First-principles data

crystal & space group & system & functional & remark & cell volume per atom [Å^3/atom] & experimental value \\
\hline
WMoCo6 & P-6m2 & at 2.5 GPa & PET-OMat-S (machine-learned potential) & - & 11.4 & - \\
α-Si$_{3}$N$_{4}$ & - & -1% biaxial strain in the (0001) plane & GGA-PBEsol & - & 10.5 & unstrained Si3N4 (P31c): volume 10.49 Å³/atom (diffraction) \\
fluorite TiO$_{2}$ & #225 & at 6 GPa & MACE-MPA-0+D3(BJ) (machine-learned potential) & - & 9.0 & TiO2 (P42/mnm) at ambient pressure: volume 10.40 Å³/atom (diffraction) \\
WHfO$_{5}$ & #6 & -1% biaxial strain in the (010) plane & PET-OMat-S (machine-learned potential) & - & 14.0 & - \\
GaBAs$_{2}$ & #160 & - & GGA-PBEsol & - & 18.0 & - \\
ZnSiN$_{2}$ & #156 & +1% biaxial strain in the (11-20) plane & PET-MAD-S 1.6 (machine-learned potential) & - & 10.6 & - \\
W3SiC4 & P-43m & - & PET-OMat-S (machine-learned potential) & - & 12.4 & - \\
NbTaLi$_{2}$O$_{6}$ & #148 & -1.5% uniaxial strain along [11-20] & MACE-MPA-0 (machine-learned potential) & - & 10.9 & - \\
HgF$_{2}$ & #225 & at 5 GPa & GGA-PBEsol & - & 13.6 & HgF2 (Fm-3m) at ambient pressure: volume 14.17 Å³/atom (diffraction) \\
beta-NaS & P63/mmc & +2% biaxial strain in the (0001) plane & CHGNet 0.3.0 (machine-learned potential) & - & 23.4 & unstrained NaS (R-3m): volume 26.23 Å³/atom (diffraction) \\
Be$_{2}$KBO$_{3}$F$_{2}$ & #155 & at 5 GPa & r²SCAN & - & 9.8 & Be2KBO3F2 (R-3c) at ambient pressure: volume 11.75 Å³/atom (291 K, diffraction) \\
SiC & #156 & - & MACE-MPA-0 (machine-learned potential) & doubtful: it relaxed to a cell whose proportions differ from the given one's by over 8% & 10.6 & SiC (R3m): volume 10.33 Å³/atom (diffraction) \\
SnHfSr$_{2}$O$_{6}$ & #87 & - & GGA-PBEsol & - & 13.3 & - \\
MoWS$_{4}$ & #6 & - & PBE+D3(BJ) & - & 17.6 & - \\
TiNb$_{2}$HfO$_{8}$ & #6 & at 4 GPa & r²SCAN & - & 11.5 & - \\
W3MoO12 & P4mm & - & r²SCAN & - & 14.0 & - \\
Ti$_{2}$SiGe & #47 & +2.4% biaxial strain in the (100) plane & GGA-PBE & - & 15.9 & - \\
Ag$_{2}$LiH$_{6}$ & #150 & - & LDA & - & 8.5 & - \\
Na4PNF2 & P3m1 & at 6 GPa & GGA-PBE & - & 14.4 & - \\
LaIrP & I41md & -0.75% biaxial strain in the (110) plane & r²SCAN & - & 20.5 & - \\
Mo$_{4}$S$_{3}$Se$_{4}$Te & #6 & +1% uniaxial strain along [010] & PET-OMAD-S+D3(BJ) (machine-learned potential) & - & 18.3 & - \\
δ-NbN & - & - & revPBE & - & 10.8 & volume 10.50 Å³/atom (diffraction) \\
ZnNiCa & #74 & at 3 GPa & GGA-PBEsol & - & 16.1 & - \\
GeSi$_{2}$N$_{4}$ & #11 & -0.8% uniaxial strain along [010] & GGA-PBEsol & - & 11.0 & - \\